First-principles data

Formula  Space group  Case  experiment  Functional  Remark  Result
Ruddlesden-Popper SnBa₂O₄  I4/mmm  point defect Rh(Sn), 1 in 5  -  HSE  doubtful  theoretical widest band gap in the vicinity of the Fermi level 1.832 eV
AlGa₄InN₆  R3  point defect In(Ga)⁰ (site 1 of 2), 24-atom cell  -  TASK  -  theoretical widest band gap in the vicinity of the Fermi level 2.697 eV; theoretical energy of the lowest unoccupied state relative to the highest occupied state 2.697 eV
Rb₂Sb₂SSe₃  P1  point defect I(Se) (site 1 of 3), 1 in 12  -  HSE  -  theoretical widest band gap in the vicinity of the Fermi level 1.249 eV; theoretical energy of the lowest unoccupied state relative to the highest occupied state 1.249 eV; total spin moment per cell 1 μ_B; max. atomic spin moment ms 0.312 μ_B
La₂CaO₄  Fd-3m  -  -  DD-PBE0  -  theoretical widest band gap in the vicinity of the Fermi level 6.273 eV; theoretical energy of the lowest unoccupied state relative to the highest occupied state 6.273 eV
VB₂F₈  C2/m  point defect Liᵢ⁰, 33-atom cell  -  rVV10  -  theoretical widest band gap in the vicinity of the Fermi level 0.956 eV; theoretical energy of the lowest unoccupied state relative to the highest occupied state 0.000 eV
ZnCa₂O₃  Immm  point defect Vac(O)⁰ (site 2 of 2), 30-atom cell  -  GW (G0W0 from r²SCAN)  -  theoretical widest band gap in the vicinity of the Fermi level 3.320 eV; theoretical energy of the lowest unoccupied state relative to the highest occupied state 3.320 eV
ZrCuNaS₃  Cmcm  point defect Cd(Cu), 1 in 6  undoped ZrCuNaS3 (Cmcm): band gap = 1.4 eV (powder, diffuse reflectance)  HSE  -  theoretical widest band gap in the vicinity of the Fermi level 1.483 eV; theoretical energy of the lowest unoccupied state relative to the highest occupied state 0.000 eV
Al₂B₄N₅As  R3  point defect Zn(Al) (site 2 of 2), 1 in 8  -  GGA-PBEsol  -  theoretical widest band gap in the vicinity of the Fermi level 2.825 eV; theoretical energy of the lowest unoccupied state relative to the highest occupied state 0.111 eV
ZrO2  P42/nmc  Ga substituting for Zr, 1 in 8  undoped ZrO2 (tetragonal, P42/nmc): band gap = 5.8 eV  GGA-PBEsol  -  theoretical widest band gap in the vicinity of the Fermi level 3.974 eV; theoretical energy of the lowest unoccupied state relative to the highest occupied state 0.000 eV
SnBa₂Te₃  P-3m1  point defect Vac(Ba)⁰, 24-atom cell  -  mBEEF  doubtful: the cell, or its vacuum, may be too small for this result  theoretical widest band gap in the vicinity of the Fermi level 0.751 eV; theoretical energy of the lowest unoccupied state relative to the highest occupied state 0.385 eV
PdCs₂Sb₂  C2/c  point defect Ag(Pd), 1 in 6  -  HSE  -  theoretical widest band gap in the vicinity of the Fermi level 0.827 eV; theoretical energy of the lowest unoccupied state relative to the highest occupied state 0.000 eV
WCl₄  C2/m  point defect Te(Cl) (site 1 of 3), 1 in 24  -  OFR2  -  theoretical widest band gap in the vicinity of the Fermi level 0.670 eV; theoretical energy of the lowest unoccupied state relative to the highest occupied state 0.212 eV
Ga4Al2P5As  P3m1  neutral Ga vacancy (site 1 of 4), 36-atom cell  -  DFT-LDA  doubtful  theoretical widest band gap in the vicinity of the Fermi level 0.747 eV
Al₃AgAs₂Te₂  P-4m2  point defect Se(Te), 1 in 8  -  GW (G0W0 from HSE06)  -  theoretical widest band gap in the vicinity of the Fermi level 1.645 eV; theoretical energy of the lowest unoccupied state relative to the highest occupied state 1.645 eV
Rb2Ag2ZrSe2Te2  C2  Cs substituting for Rb, 1 in 8  -  HSE  -  theoretical widest band gap in the vicinity of the Fermi level 2.459 eV; theoretical energy of the lowest unoccupied state relative to the highest occupied state 2.459 eV
rhombohedral GaLaO₃  R-3c  -  GaLaO3 (orthorhombic perovskite, Pnma): band gap = 4.4 eV  HSE  -  theoretical widest band gap in the vicinity of the Fermi level 5.496 eV; theoretical energy of the lowest unoccupied state relative to the highest occupied state 5.496 eV
Ga₃In₂PAs₄  Cm  -  -  rSCAN  -  theoretical widest band gap in the vicinity of the Fermi level 0.564 eV; theoretical energy of the lowest unoccupied state relative to the highest occupied state 0.564 eV
Mg2ZnSSe2  Cmc21  Sb substituting for Se, 1 in 16  -  B1WC  -  theoretical widest band gap in the vicinity of the Fermi level 1.349 eV; theoretical energy of the lowest unoccupied state relative to the highest occupied state 1.270 eV; total spin moment per cell 1 μ_B; max. atomic spin moment ms 0.428 μ_B
AgCu2PS4  Pmn21  Sn substituting for Cu, 1 in 8  -  DFT-LDA  -  theoretical widest band gap in the vicinity of the Fermi level 0.509 eV; theoretical energy of the lowest unoccupied state relative to the highest occupied state 0.000 eV
Zn₃Hg₂MgTe₆  P3m1  -  -  HSE  -  theoretical widest band gap in the vicinity of the Fermi level 1.135 eV; theoretical energy of the lowest unoccupied state relative to the highest occupied state 1.135 eV
ordered Mg₀.₂₅Hg₀.₇₅Te  R3m  point defect Cd(Hg) (site 2 of 3), 8.33% Cd  -  HISS  -  theoretical widest band gap in the vicinity of the Fermi level 0.825 eV; theoretical energy of the lowest unoccupied state relative to the highest occupied state 0.825 eV
Sn₂SrCs₂S₄  C2/m  point defect Tl(Sn), 1 in 6  -  HSE  -  theoretical widest band gap in the vicinity of the Fermi level 1.403 eV; theoretical energy of the lowest unoccupied state relative to the highest occupied state 0.000 eV
Pd₂OCl₂  I4₁/amd  -  -  mTASK  -  theoretical widest band gap in the vicinity of the Fermi level 1.428 eV; theoretical energy of the lowest unoccupied state relative to the highest occupied state 1.428 eV
Tl₂SrBaI₆  R3  -  -  HLE16  -  theoretical widest band gap in the vicinity of the Fermi level 4.720 eV; theoretical energy of the lowest unoccupied state relative to the highest occupied state 4.720 eV